DFT results

Within HSE, Hg-site In (InHg) (site 1 of 3) in trigonal Hg3 Mg1 Te6 Zn2 (P3m1) (substitution level 1/9) is found to have a calculated largest Eg near the Fermi energy of 0.602 eV and a calculated energy separation between the highest filled and lowest empty states of 0.000 eV.
Within SCAN0, cubic In2Ge2O7 is found to have a calculated largest Eg near the Fermi energy of 4.165 eV and a calculated energy separation between the highest filled and lowest empty states of 4.165 eV. In experiments on In2Ge2O7 (C2/m), the band gap is 4.43 eV.
Within HSE, Ga2AlP3 (Cc) is found to have a calculated largest Eg near the Fermi energy of 2.282 eV and a calculated energy separation between the highest filled and lowest empty states of 2.282 eV.
Pb substituting for Sc in CsScS2 (R-3m) (1 in 7) was studied in DSH, where its calculated largest Eg near the Fermi energy equals 1.688 eV, its calculated energy separation between the highest filled and lowest empty states equals 1.039 eV, its cell spin magnetic moment equals 1 μ_B and its maximum spin magnetic moment on a single atom equals 0.177 μ_B.
The neutral Xe interstitial (Xe_i) in monoclinic Ag1 K1 Mg1 S2 (P2/c) (40-site supercell) was studied in DD-r²SCANH, where its calculated largest Eg near the Fermi energy equals 4.388 eV and its calculated energy separation between the highest filled and lowest empty states equals 4.388 eV.
Al substituting for Ga in wurtzite GaP (P63mc) (1 in 24) was studied in HISS, where its calculated largest Eg near the Fermi energy equals 2.499 eV and its calculated energy separation between the highest filled and lowest empty states equals 2.499 eV. As measured, GaP (P63mc) has a band gap of 2.19 eV (nanostructure, film, 10 K, photoluminescence excitation).
Within rev-vdW-DF2, trigonal S2 Se4 Sn3 (P-3m1) is found to have a calculated largest Eg near the Fermi energy of 0.447 eV and a calculated energy separation between the highest filled and lowest empty states of 0.447 eV.
Within RS-DDH, Te substituting for Cl (site 2 of 3) in TiN3Cl3 (P-1) (1 in 12) is found to have a calculated largest Eg near the Fermi energy of 2.344 eV, a calculated energy separation between the highest filled and lowest empty states of 2.344 eV, a cell spin magnetic moment of 1 μ_B and a maximum spin magnetic moment on a single atom of 0.662 μ_B.
Within GW (G₀W₀@r²SCAN), Ge substituting for As in BaNi2As2O8 (R-3) (1 in 8) is found to have a calculated largest Eg near the Fermi energy of 3.105 eV and a calculated energy separation between the highest filled and lowest empty states of 1.121 eV.
N substituting for S (site 2 of 4) in HfTiS2Se2 (P3m1) (1 in 12) was studied in HSE06+D3(BJ), where its calculated largest Eg near the Fermi energy equals 0.384 eV and its calculated energy separation between the highest filled and lowest empty states equals 0.000 eV.
Within HSE, rhombohedral As8 Ga6 In3 Te1 (R3m) (dopants on mutually distant sites) is found to have a calculated largest Eg near the Fermi energy of 0.601 eV and a calculated energy separation between the highest filled and lowest empty states of 0.000 eV.
Within HSE, monoclinic Br2 Fe1 H4 O2 (C2/m) (remark: doubtful) is found to have a calculated largest Eg near the Fermi energy of 3.404 eV.
Within DD-RSH-CAM, cinnabar-type HgSe is found to have a calculated largest Eg near the Fermi energy of 1.489 eV and a calculated energy separation between the highest filled and lowest empty states of 1.489 eV. As measured, HgSe (F-43m) has a band gap of 0.0 eV (zero-gap material).
A neutral Se vacancy (VSe) in monoclinic Cl2 Co3 O10 Se4 (C2/m) (38-site supercell) was studied in r²SCAN+rVV10, where its calculated largest Eg near the Fermi energy equals 0.339 eV and its calculated energy separation between the highest filled and lowest empty states equals 0.032 eV.
Within HSE, orthorhombic-II HfO2 is found to have a calculated largest Eg near the Fermi energy of 5.013 eV and a calculated energy separation between the highest filled and lowest empty states of 5.013 eV. Experiment gives HfO2 (phase not stated) a band gap of 5.9 eV.
A neutral Mg-on-La antisite in MgLa2VO6 (R-3) (30-atom cell) was studied in HSE (remark: doubtful), where its calculated largest Eg near the Fermi energy equals 1.988 eV.
A neutral Ba interstitial (Ba_i) in triclinic Ba1 Bi1 Se3 (P-1) (30-site supercell) was studied in RS-DDH, where its calculated largest Eg near the Fermi energy equals 0.961 eV and its calculated energy separation between the highest filled and lowest empty states equals 0.961 eV. Measurements on undoped Ba1 Bi1 Se3 (orthorhombic Ba1 Bi1 Se3 type, P212121) find a band gap of 0.9 eV (powder, 300 K, diffuse reflectance).
Within r²SCAN+rVV10, a neutral Te vacancy (VTe) (site 5 of 5) in monoclinic Cd2 Te5 Zn3 (Cm) (30-site supercell) is found to have a calculated largest Eg near the Fermi energy of 1.501 eV and a calculated energy separation between the highest filled and lowest empty states of 1.501 eV. In the lab, Cd0.4Zn0.6Te (alloy, zincblende, F-43m) shows an optical gap of 1.7 eV (film, direct, thermally evaporated, annealed at 400 C in Ar, UV-VIS-NIR spectroscopy).
As-site Sb (SbAs) (site 5 of 5) in monoclinic Al3 As5 In5 P3 (Pm) (substitution level 1/10) was studied in HISS, where its calculated largest Eg near the Fermi energy equals 1.862 eV and its calculated energy separation between the highest filled and lowest empty states equals 1.862 eV.
Within PBEsol0, Mo-site Na (NaMo) (6-fold site) in β′-MoO3 (substitution level 1/8) is found to have a calculated largest Eg near the Fermi energy of 2.924 eV, a calculated energy separation between the highest filled and lowest empty states of 2.924 eV, a cell spin magnetic moment of 5 μ_B and a maximum spin magnetic moment on a single atom of 1.429 μ_B. In the lab, undoped MoO3 (Pnma) shows a band gap of 2.8 eV (powder, diffuse reflectance).
Within HSE, a neutral O vacancy (VO) (site 2 of 8) in monoclinic Mg7 O8 Zn1 (Cm) (32-site supercell) is found to have a calculated largest Eg near the Fermi energy of 2.877 eV and a calculated energy separation between the highest filled and lowest empty states of 2.877 eV.
Within BEEF-vdW, orthorhombic Mg4 S1 Se3 (Pmn2_1) is found to have a calculated largest Eg near the Fermi energy of 3.006 eV and a calculated energy separation between the highest filled and lowest empty states of 3.006 eV.
Si-site Sn (SnSi) (site 2 of 2) in triclinic As1 Au1 Si1 (P1) (substitution level 1/12) was studied in HSE, where its calculated largest Eg near the Fermi energy equals 0.740 eV and its calculated energy separation between the highest filled and lowest empty states equals 0.740 eV.
Within GGA-PBEsol, Bi substituting for Ni in Mg3NiO4 (Pm-3m) (1 in 8) is found to have a calculated largest Eg near the Fermi energy of 0.391 eV and a calculated energy separation between the highest filled and lowest empty states of 0.000 eV.